In$_{2}$SeS (Cm) by vdW-DF-cx -> calculated band gap E$_{g}$ 0.51 eV
Zn5Se2Te3 (R3m), (11-20) surface, 8.5 Å film by DFT (PBE) -> E$_{vac}$ − E$_{VBM}$ 5.39 eV
half-Heusler YAuPb, neutral Y-on-Pb antisite, periodic cell with 24 atoms by r2SCAN meta-GGA (remark: doubtful) -> D(E) averaged from about 0.4 eV below to about 0.4 eV above E$_{F}$ 0.240 states/eV per atom
CrPS4, sheet by DFT (PBEsol) -> formation enthalpy -0.45 eV atom⁻¹
CuIn$_{4}$ (Ccce) by PET-MAD-S 1.6 (machine-learned potential) -> B$_{0}$ 40 GPa
α-Hf, (11-20)-oriented surface, d$_{slab}$ = 4.8 Å by DFT (PBE) -> average nearest-neighbor distance 2.985 angstrom, film thickness (nucleus to nucleus) 2.973 angstrom, shortest interatomic distance 2.973 angstrom
Ni (Fm-3m), (111) surface, 12.0 Å film by DFT (PBEsol) -> work function φ 5.21 eV; vs lab value: work function = 5.35 eV (fcc, single crystal, (111) face, photoemission)
alpha-Mg3Bi2 (P-3m1), (11-20) surface, 9.3 Å film by DFT (PBEsol) -> average nearest-neighbor distance 2.919 angstrom, film thickness (nucleus to nucleus) 7.530 angstrom, shortest interatomic distance 2.894 angstrom
NbNi$_{2}$Al (Fm-3m), (110)-oriented surface, d$_{slab}$ = 4.2 Å by PET-OMat-S (machine-learned potential) -> surface energy σ 1.82 J/m2
GaAlO3 (R3c), neutral Al vacancy, 40-atom cell, from the pure elements by PET-OMat-S (machine-learned potential) -> ΔE$_{f}$ 11.71 eV
pyrite-type ZnSe2 (Pa-3), (110) surface, 4.5 Å film by HSE06 hybrid DFT -> E$_{vac}$ − E$_{VBM}$ 5.96 eV
InGaSSe (P3m1) by PBE+D3(BJ) -> a 3.814 angstrom, c-axis length 31.98 angstrom
SnPtSe4 (P2/m), sheet, 2 layers by PBE+D3(BJ) -> cleavage energy E$_{cl}$ 0.50 J/m2
FeCoNi (Imm2), neutral B interstitial, 27-atom cell by DFT-LDA -> maximum local spin moment 2.138 μ_B
Ir$_{2}$PdCuB$_{2}$ (Cc), neutral Ir-on-B antisite (next to 1 Cu, 4 Ir and 2 Pd), periodic cell with 24 atoms by DFT (PBE) -> D(E) averaged from about 0.4 eV below to about 0.4 eV above E$_{F}$ 0.480 states/eV per atom
ScBiSb$_{2}$Se$_{2}$Te$_{4}$, two-dimensional structure by r2SCAN+rVV10 (remark: doubtful: it includes the strain energy of another functional's geometry) -> mixing energy relative to isostructural BiSbSeTe$_{2}$ and ScSbSeTe$_{2}$ sheets 5.273 meV atom⁻¹
zinc-blende GaAs, neutral As-site vacancy, periodic cell with 32 atoms by DFT-LDA (remark: doubtful) -> total spin moment per cell 0.001 μ_B, maximum local spin moment 0.000 μ_B
antifluorite Na$_{2}$Te, (111)-oriented surface, d$_{slab}$ = 12.3 Å by DFT-LDA -> EA 2.18 eV
Hf$_{2}$Zr$_{2}$Te$_{4}$Se$_{3}$S, two-dimensional structure by DFT (PBEsol) (remark: doubtful: it includes the strain energy of another functional's geometry) -> mixing energy relative to isostructural Hf$_{2}$Zr$_{2}$Se$_{3}$S$_{5}$ and Hf$_{2}$Zr$_{2}$Te$_{5}$Se$_{3}$ sheets 4.266 meV atom⁻¹
CuAl$_{3}$ (R-3m), (010)-oriented surface, d$_{slab}$ = 5.6 Å by r2SCAN meta-GGA (remark: doubtful) -> D(E) averaged from about 0.2 eV below to about 0.2 eV above E$_{F}$ 0.359 states/eV per atom
GeSi$_{5}$N$_{8}$ (Pm), neutral N-site vacancy (site 1 of 8), periodic cell with 28 atoms by DFT (PBE) -> maximum local spin moment 0.210 μ_B
cubic Li$_{3}$Sb, (110)-oriented surface, d$_{slab}$ = 11.5 Å by HSE06@PBE -> E$_{vac}$ − E$_{VBM}$ 4.27 eV; vs lab value: Li3Sb (α, Na3As type, P63/mmc): ionisation energy = 3.9 eV (photoemissive threshold)
MgHgZn3S5 (R3m), (11-20) surface, 7.8 Å film by PBE+D3 (remark: doubtful: it includes the strain energy of another functional's geometry) -> surface energy σ 0.65 J/m2
CaCl$_{2}$ (Fm-3m), Br substitutional on Cl, 1 in every 32 substituted by PBE+D3(BJ) -> calculated maximum gap around the Fermi energy 5.073 eV, calculated occupied-unoccupied gap 5.073 eV; vs lab value: undoped CaCl2 (Pnnm): band gap = 10.5 eV (single crystal, XPS and quantum yield)
HfTi$_{3}$N$_{4}$Cl$_{4}$ (Cmm2) by DFT-LDA (remark: doubtful: it includes the strain energy of another functional's geometry) -> formation enthalpy -2.13 eV atom⁻¹
Rb$_{2}$SnBr$_{3}$Cl$_{3}$ (Fmm2), neutral Sn-site vacancy, periodic cell with 36 atoms by HSE06 hybrid DFT -> calculated maximum gap around the Fermi energy 2.295 eV, calculated occupied-unoccupied gap 2.295 eV; vs lab value: undoped Rb2SnBr3Cl3 (alloy, Fm-3m): optical gap = 3.14 eV (diffuse reflectance)
willemite-II Si$_{3}$N$_{4}$ (I-43d), neutral N-site vacancy, 28-atom host supercell, Si-rich regime by LAK (remark: doubtful: it includes the strain energy of another functional's geometry) -> ΔE$_{f}$ 4.12 eV
zinc-blende SiGe (F-43m) by DFT (PBEsol) -> formation enthalpy 0.03 eV atom⁻¹
Al$_{3}$InO$_{6}$ (Pc) by MACE-MPA-0+D3(BJ) (machine-learned potential) -> volume 9.2 Å^3/atom
SiGe$_{2}$N$_{4}$ (P2$_{1}$/m), neutral Ge-site vacancy (site 2 of 2), periodic cell with 28 atoms by PBE+D3(BJ) -> calculated maximum gap around the Fermi energy 2.199 eV, calculated occupied-unoccupied gap 0.000 eV
rutile-type ZrO$_{2}$, neutral Zr-site vacancy, 24-atom host supercell, Zr-rich regime by PET-OMat-S (machine-learned potential) -> ΔE$_{f}$ 16.61 eV
In3AlPAs3 (R3m), Mg substituting for In (next to 3 As and 1 P), 8.33% Mg by DFT-LDA -> a 4.142 angstrom, c-axis length 41.00 angstrom, average bond length at the dopant site (4 nearest neighbors) 2.522 angstrom, volumetric strain based on volume per atom -0.484 %